DFT results

1. ErVO4 (I4_1/a, #88): PBE average volume per atom 11.8 Å³/atom [measured: ErVO4 (I41/amd): volume = 13.17 Å³/atom (diffraction)]
2. KNaTe5 (Cmcm, #63): HSE06 calculated Eg (direct) 0.37 eV